[WC] wolframite-type scandium tantalate (#13), (010) surface, 5.7 Å slab: calculated minimum direct band gap = 4.045 eV
[HSE06@PBE] 3R-WS2 (R3m), sheet, 4 layers: calculated minimum direct band gap = 2.231 eV [experiment: bulk WS2 (3R, R3m): smallest direct gap 2.06 eV (77 K, A exciton transition energy, exciton binding not added)]
[HSE06 hybrid DFT] ordered CdS₀.₅Te₀.₅ (#156): calculated minimum direct band gap = 0.984 eV
[HSE06@PBE] alpha-cristobalite silica, (100) surface, 5.1 Å slab: calculated minimum direct band gap = 7.584 eV [experiment: bulk SiO2 (P42/mnm): optical gap 8.75 eV (single crystal, 290 K, optical absorption threshold)]